First-principles data

At the DFT (r2SCAN) level, Ru2P in Pnma shows a cell volume per atom of 13.1 Å3/atom. In the lab, it shows a volume of 13.09 Å³/atom (diffraction). According to DFT (r2SCAN), La2ZnO4 in C2/m has a cell volume per atom of 16.9 Å3/atom.